{"formula": "zinc monoselenide(110) surface", "case": "6.1 Å thick layer", "xc": "LDA", "VBM depth below vacuum [eV]": 5.95, "measured": "ionisation energy = 6.82 eV ((110) face)"}